We ran LDA against the same mixture on cubic MgAuIn (space group F-43m) (compare: mixture) and found that its LDA decomposition energy (compound minus competing-phase mixture) is -23 meV atom⁻¹.
When orthorhombic Ba<sub>3</sub>Ce<sub>2</sub>O<sub>7</sub> (space group Cmc2<sub>1</sub>) is calculated with DFT-r2SCAN, the ε(0) is 25.6.
We ran r²SCAN+rVV10 on Li2Si5O11 (space group C2) and found that its K is 46 GPa, its shear modulus of elasticity is 40 GPa and its Young modulus is 93 GPa.
When ScAlNb2N4 (space group P-3m1) is calculated with DFT-HSE06, the calculated band gap E<sub>g</sub> is 0.93 eV.
We ran DFT-PBE on Mg3Ga (space group Pm-3m) and found that its crystal density is 2.86 g/cm³, its ΔE vs. competing phases is 30 meV atom⁻¹, its crystal binding energy relative to isolated atoms is 1.86 eV atom⁻¹ and its Fermi-level density of states is 0.40 per eV per atom.
We ran DFT-r2SCAN on AlB2-type lutetium diboride and found that its phonon-limited resistivity at 300 K along the most conductive direction (r2SCAN) is 10.08 uOhm cm, its ratio of the largest to the smallest principal resistivity calculated with r2SCAN is 1.03, its electrical resistivity due to phonon scattering at 77 K, calculated with Ziman's formula and the r2SCAN functional is 0.87 uOhm cm, its phonon-limited temperature coefficient of resistivity α (r2SCAN, 300 K) is 0.50 % per K, its Drude mean free time of electrons at 300 K from the r2SCAN functional is 14.1 fs and its r2SCAN plasma frequency is 5.84 eV.
When hexagonal Ti<sub>2</sub>InB<sub>2</sub> (space group P6<sub>3</sub>/mmc) is calculated with r²SCAN+rVV10, the volume per atom is 12.8 Å3/atom.
We ran DFT-r2SCAN on tetragonal strontium aluminate (space group I-4) and found that its calculated E<sub>g</sub>^dir is 5.06 eV. In the lab, SrAl2O4 (P21) shows a band gap of 6.5 eV.
We ran DFT-HSE06 on SiI2 (space group R-3m) and found that its calculated band gap E<sub>g</sub> is 2.16 eV.
When YbRu2SiP (space group I4mm) is calculated with DFT-r2SCAN (remark: the magnetic order is undecided), the net magnetization is 0.06 μB/atom.
We ran DFT-r2SCAN on rhombohedral CsTl<sub>4</sub>Bi<sub>3</sub> (space group R-3m) and found that its volume per atom is 37.9 Å3/atom.
We ran r²SCAN+U on orthorhombic Li<sub>2</sub>CoRhO<sub>4</sub> (space group Pmc2<sub>1</sub>) and found that its lithium-7 quadrupolar coupling is 0.202 MHz.